DFT results

MACE-MPA-0 (machine-learned potential) gives NiAg2 (Immm) a shear modulus (Hill average) of 33.74 GPa, a Young's modulus (Hill average) of 91.49 GPa, a Poisson's ratio (Hill average) of 0.356, a longitudinal speed of sound in a polycrystal of 3.933 km/s, a transverse speed of sound in a polycrystal of 1.860 km/s and an elastic Debye temperature of 249.5 K.

MACE-MPA-0 (machine-learned potential) gives tetragonal Ba2GaTaO6 (P4/mmm, tetragonal) a shear modulus (Hill average) of 85.42 GPa, a Young's modulus (Hill average) of 213.1 GPa, an elastic constant C11 of 274.7 GPa, an elastic constant C12 of 92.59 GPa, an elastic constant C13 of 93.38 GPa and an elastic constant C33 of 181.7 GPa.

PET-OMat-S (machine-learned potential) gives hexagonal NdFeAgSi3 (P-6m2, hexagonal) a shear modulus (Hill average) of 30.94 GPa, a Young's modulus (Hill average) of 83.89 GPa, an elastic constant C11 of 114.4 GPa, an elastic constant C12 of 88.73 GPa, an elastic constant C13 of 58.70 GPa and an elastic constant C33 of 256.6 GPa.

PET-MAD-S 1.6 (machine-learned potential) gives CaPbAl4Te8 (P422) a shear modulus (Hill average) of 13.51 GPa, a Young's modulus (Hill average) of 34.98 GPa, an elastic constant C11 of 36.32 GPa, an elastic constant C12 of 25.56 GPa, an elastic constant C13 of 15.87 GPa and an elastic constant C33 of 73.26 GPa.

GFN1-xTB (tight binding) gives monoclinic Ga2PAs (Cm, monoclinic) (on the lattice of In2PAs) a shear modulus (Hill average) of 25.16 GPa, a Young's modulus (Hill average) of 57.84 GPa, a Poisson's ratio (Hill average) of 0.149, a longitudinal speed of sound in a polycrystal of 4.041 km/s, a transverse speed of sound in a polycrystal of 2.595 km/s and an elastic Debye temperature of 281.9 K.

PBE+D3(BJ) gives Bi2Sb2S3Te3 (R3m) a shear modulus (Hill average) of 23.92 GPa, a Young's modulus (Hill average) of 59.74 GPa, an elastic constant C11 of 89.82 GPa, an elastic constant C12 of 23.67 GPa and an elastic constant C13 of 25.37 GPa.

SevenNet-l3i5 (machine-learned potential) gives rhombohedral AgNiAl (R3m, rhombohedral) a shear modulus (Hill average) of 26.80 GPa, a Young's modulus (Hill average) of 74.90 GPa, an elastic constant C11 of 140.4 GPa, an elastic constant C12 of 105.7 GPa, an elastic constant C13 of 103.4 GPa and an elastic constant C33 of 201.7 GPa.

DFT (LDA) predicts that cubic PbSiO3 (Pm-3m, cubic) has a shear modulus (Hill average) of 139.9 GPa, a Young's modulus (Hill average) of 350.6 GPa, an elastic constant C11 of 332.0 GPa, an elastic constant C12 of 188.8 GPa and an elastic constant C44 of 218.7 GPa. In experiments on PbSiO3 (amorphous), the Young's modulus is 44.08 GPa.

PET-OMat-S (machine-learned potential) predicts that monoclinic Ta4NbHfC4 (C2/m, monoclinic) has a shear modulus (Hill average) of 131.0 GPa, a Young's modulus (Hill average) of 332.2 GPa, a Poisson's ratio (Hill average) of 0.268, a longitudinal speed of sound in a polycrystal of 5.607 km/s, a transverse speed of sound in a polycrystal of 3.157 km/s and an elastic Debye temperature of 442.7 K.

DFT-PBEsol predicts that rock-salt SnTe (Fm-3m) has a shear modulus (Hill average) of 31.22 GPa, a Young's modulus (Hill average) of 76.93 GPa, an elastic constant C11 of 139.3 GPa, an elastic constant C12 of 2.12 GPa, an elastic constant C44 of 17.27 GPa and a Poisson's ratio (Hill average) of 0.232. Experimentally, SnTe (Fm-3m) has a shear modulus of 20.8 GPa (isotropic average of measured elastic constants), a Young's modulus of 51.2 GPa (ultrasonic pulse echo), a C11 of 109.3 GPa (298 K), a C12 of 7.5 GPa (298 K), a C44 of 9.69 GPa (298 K) and a Poisson's ratio of 0.267 (isotropic average of measured elastic constants).

rev-vdW-DF2 predicts that tetragonal PbS (I4/mmm, tetragonal) has a shear modulus (Hill average) of 31.75 GPa, a Young's modulus (Hill average) of 80.28 GPa, an elastic constant C11 of 141.2 GPa, an elastic constant C12 of 14.58 GPa, an elastic constant C44 of 19.38 GPa and an energy relative to the rocksalt structure of 1.70 meV/atom. In experiments on PbS (galena, Fm-3m), the shear modulus is 31.9 GPa (single crystal, 298 K). In experiments on PbS (rock salt, Fm-3m), the Young's modulus is 70.2 GPa (ultrasonic sound velocity).

PET-OMat-S (machine-learned potential) gives hexagonal Ni4HgGe (P-6m2, hexagonal) a shear modulus (Hill average) of 20.22 GPa, a Young's modulus (Hill average) of 58.18 GPa, an elastic constant C11 of 213.8 GPa, an elastic constant C12 of 193.3 GPa, an elastic constant C13 of 82.27 GPa and an elastic constant C33 of 284.2 GPa.

rigid-ion Morse (force field) gives tetragonal Ca2SnTiO6 (P4/mmm, tetragonal) a shear modulus (Hill average) of 99.33 GPa, a Young's modulus (Hill average) of 248.6 GPa, an elastic constant C11 of 301.8 GPa, an elastic constant C12 of 96.35 GPa, an elastic constant C13 of 98.91 GPa and an elastic constant C33 of 308.7 GPa.

SevenNet-l3i5+D3(BJ) (machine-learned potential) predicts that ScCu2GaO4 (C2/m) has a shear modulus (Hill average) of 46.05 GPa, a Young's modulus (Hill average) of 125.1 GPa, a Poisson's ratio (Hill average) of 0.358, a longitudinal speed of sound in a polycrystal of 6.239 km/s, a transverse speed of sound in a polycrystal of 2.933 km/s and an elastic Debye temperature of 431.0 K.

PET-OMat-S (machine-learned potential) predicts that YAlB2N4 (Pm) (remark: doubtful: the cell is unstable against strain in DFT) has a shear modulus (Hill average) of 45.27 GPa, a Young's modulus (Hill average) of 124.4 GPa, a Poisson's ratio (Hill average) of 0.374, a longitudinal speed of sound in a polycrystal of 7.703 km/s, a transverse speed of sound in a polycrystal of 3.456 km/s and an elastic Debye temperature of 528.4 K.

PET-MAD-S 1.6 (machine-learned potential) gives wurtzite ZnSe a shear modulus (Hill average) of 28.50 GPa, a Young's modulus (Hill average) of 73.89 GPa, an elastic constant C11 of 100.7 GPa, an elastic constant C12 of 43.34 GPa, an elastic constant C13 of 34.90 GPa and an elastic constant C33 of 116.9 GPa. As measured, ZnSe (F-43m) has a shear modulus of 29.1 GPa. As measured, ZnSe (zincblende, F-43m) has a Young's modulus of 67 GPa.

MACE-MPA-0+D3(BJ) (machine-learned potential) gives Ba2InSbO6 (P4/mmm) a shear modulus (Hill average) of 76.68 GPa, a Young's modulus (Hill average) of 189.3 GPa, an elastic constant C11 of 246.7 GPa, an elastic constant C12 of 73.23 GPa, an elastic constant C13 of 60.94 GPa and an elastic constant C33 of 194.2 GPa.

DFT (r2SCAN) gives cubic Ca3AsBr3 (Pm-3m, cubic) (on the lattice of Ca3AsCl3) a shear modulus (Hill average) of 30.84 GPa, a Young's modulus (Hill average) of 78.07 GPa, an elastic constant C11 of 132.7 GPa, an elastic constant C12 of 17.04 GPa and an elastic constant C44 of 19.68 GPa.

DFT-PBEsol predicts that B1 SrS has a shear modulus (Hill average) of 34.60 GPa, a Young's modulus (Hill average) of 85.32 GPa, an elastic constant C11 of 122.9 GPa, an elastic constant C12 of 18.37 GPa and an elastic constant C44 of 26.10 GPa.

PET-OMat-S (machine-learned potential) predicts that orthorhombic BaCoOSe (Cmcm, orthorhombic) has a shear modulus (Hill average) of 25.57 GPa and a Young's modulus (Hill average) of 64.93 GPa.

SevenNet-0 (machine-learned potential) gives hexagonal Ba3BPO3 (P63/mmc, hexagonal) a shear modulus (Hill average) of 23.40 GPa, a Young's modulus (Hill average) of 59.96 GPa, an elastic constant C11 of 90.69 GPa, an elastic constant C12 of 34.47 GPa, an elastic constant C13 of 26.31 GPa and an elastic constant C33 of 63.77 GPa.

optB88-vdW predicts that rhombohedral Ge2SSe (R-3m, rhombohedral) has a shear modulus (Hill average) of 42.88 GPa, a Young's modulus (Hill average) of 103.0 GPa, an elastic constant C11 of 109.3 GPa, an elastic constant C12 of 23.67 GPa, an elastic constant C13 of 37.92 GPa and an elastic constant C33 of 99.19 GPa.

EAM (force field) gives tetragonal TiTaMo6 (P4/mmm, tetragonal) a shear modulus (Hill average) of 105.6 GPa, a Young's modulus (Hill average) of 275.3 GPa, an elastic constant C11 of 377.1 GPa, an elastic constant C12 of 160.7 GPa, an elastic constant C13 of 162.9 GPa and an elastic constant C33 of 370.4 GPa.

PET-MAD-S 1.6 (machine-learned potential) predicts that tetragonal TiTa2N3 (I4/mmm, tetragonal) has a shear modulus (Hill average) of 113.2 GPa, a Young's modulus (Hill average) of 297.4 GPa, an elastic constant C11 of 413.5 GPa, an elastic constant C12 of 284.7 GPa, an elastic constant C13 of 116.1 GPa and an elastic constant C33 of 534.6 GPa.